Within DFT-r2SCAN, M'-LuTaO4 (space group P2/c) is found to have a volume of 12 Å³/atom. As measured, LuTaO4 (P2/c) has a volume of 11.92 Å³/atom (diffraction).

A nanosheet of GeSSe (biaxial in-plane strain ε = +1.6%) was studied in DFT-r2SCAN, where its energy relative to the unstrained cell equals 6.072 meV/atom and its mean in-plane stress, positive in tension equals 1.712 N/m.

Within MACE-MPA-0 (machine-learned potential), Ru2CoCu (space group No. 47) (biaxial ε_∥ = +1.5%, (001) plane) is found to have an energy relative to the unstrained cell of 5.986 meV/atom and a mean in-plane stress, positive in tension of 4.940 GPa.

Mg3SeTe2 (space group No. 44) (biaxial ε_∥ = +1.5%, (010) plane) was studied in DFT-r2SCAN, where its longest distance from Te to its first shell of neighbours equals 2.803 Å and its strain normal to the (010) plane equals -1.244 %.